Simulation summary

Task: estimate the DFT-PBE result for an Ag-on-Zn substitution (Ag$_{Zn}$) (site 1 of 2) in rhombohedral Zn$_2$HfSnO$_6$ (zinc hafnium tin oxide) (space group R3, no. 146) (25% Ag).
Answer: net spin moment of the cell 1 μB and largest spin moment on one atom 0.350 μB

Q: What does HSE06@PBE give for Al3As2Bi (space group I-4m2)?
A: The calculated band gap is 1.27 eV.

Task: estimate the HSEsol result for the (110) surface plane of zinc-blende AlSb (6.5 Å film).
Answer: ionization potential 5.30 eV
Experiment gives the (110) surface of AlSb (F-43m) an ionisation energy of 5.22 eV (single crystal, (110) face, 2e+17 carriers per cm³, 300 K, p-type, photoemission threshold).

Task: estimate the PBE+D3(BJ) result for 1T-SnSe$_2$.
Answer: volume 25.5 Å³ per atom
In the lab, it shows a volume of 25.74 Å³/atom (diffraction).

Task: estimate the DFT-PBEsol result for tetragonal SrCa$_2$F$_6$ (strontium calcium fluoride) (space group I4/mmm, no. 139).
Answer: volume 14.2 Å³ per atom

Task: estimate the DFT-PBEsol result for the (110) surface plane of C11b Cr$_2$Al (4.1 Å film) (remark: doubtful).
Answer: density of states within about 0.2 eV of the Fermi level 0.969 states/eV per atom

Task: estimate the mBJ result for a Hg-on-Ga substitution (Hg$_{Ga}$) in rhombohedral ordered Al$_{1.5}$Ga$_{0.5}$O$_3$ (space group R3, no. 146) (1 in 4).
Answer: net spin moment of the cell 1 μB and largest spin moment on one atom 0.156 μB

Task: estimate the TPSS result for RbLaS2 (space group R-3m) (remark: doubtful: it includes the strain energy of another functional's geometry).
Answer: formation energy -1.95 eV per atom

Q: What does MEAM (force field) give for the (001) surface plane of rock-salt TiN (space group Fm$\bar{3}$m, no. 225) (6.3 Å film)?
A: The surface energy is 1.31 J/m².

Q: What does PW91 give for cubic elpasolite Rb$_2$KCrF$_6$ (remark: doubtful: it includes the strain energy of another functional's geometry)?
A: The formation energy is -3.02 eV per atom.

Task: estimate the rSCAN result for the (100) surface plane of orthorhombic ordered Ge$_{0.25}$Si$_{0.75}$ (space group Fmm2, no. 42) (11.7 Å film, hydrogen-capped).
Answer: calculated smallest direct gap 1.107 eV

Task: estimate the r2SCAN+D3(BJ) result for a Sb-on-Se substitution (Sb$_{Se}$) (site 2 of 3) in trigonal SnPt$_2$Se$_6$ (tin platinum selenide) (space group P$\bar{3}$m1, no. 164) (16.7% Sb).
Answer: lattice constant a 3.733 Å, lattice constant c 17.61 Å, mean distance from the doped site to its 3 nearest neighbours 3.019 Å and change in volume per atom 3.706 %